Simulation summary

## polydymite (Ni3S4)
optB86b-vdW results
spin magnetic moment of Ni: 0.00 μ_B

## cubic Sr (Fm-3m)
HSE06+D3 results
compression modulus: 12 GPa
measured: bulk modulus = 12.1 GPa (isothermal, piston-cylinder compression)

## hexagonal Sc5Pb3 (P63/mcm)
rVV10 results
V/N: 24.8 A^3/atom
measured: volume = 23.90 Å³/atom (diffraction)

## orthorhombic Pb3(B3O7)(NO3) (Pnma)
HSEsol results
lattice parameter along the a axis: 10.320 Å
b-axis length: 7.947 Å
unit-cell parameter c: 11.045 Å
measured: a = 10.348, b = 7.891, c = 11.212 Å (293 K, diffraction, on the paper's own axes)

## LuPd3 (Pm-3m)
BLYP results
lattice parameter along the a axis: 4.164 Å
measured: a = 4.036 Å (diffraction)

## monoclinic LiYbW2O8 (P2/c)
BLYP results
spin magnetic moment of Yb: 0.82 μ_B

## calcite CaCO3
r²SCAN+D4, Reuss's bound, as under hydrostatic pressure results
compression modulus: 81 GPa
measured: bulk modulus = 70 GPa (calcite)

## tetragonal PbTiO3 (P4mm)
DFT-LDA results
V/N: 12.1 A^3/atom
measured: volume = 12.63 Å³/atom (diffraction)